Compound & Symmetry & System & observed & Functional & Result \\
\hline
Ni2PdSn & Fm-3m & - & - & PW91 & electronic DOS in a window of about ±0.2 eV centered on the Fermi energy 0.578 states/eV per atom; mean magnitude of the group velocity on the Fermi surface 5.797 10⁵ m/s \\
Cd₂O₄Si & I4/mmm, tetragonal & - & - & PBE & ΔH_f -1.55 eV atom⁻¹ \\
CoFe₂MnNi₁₂ & R3̄m, rhombohedral & - & - & optB88-vdW & calculated E_g 0.00 eV \\
calcite-type BGaO₃ & - & (0001) in-plane biaxial strain of +3% & unstrained BGaO3 (R-3c): volume = 8.53 Å³/atom (100 K, diffraction) & PET-OMat-S (machine-learned potential) & volume per atom 9.3 Å³/atom \\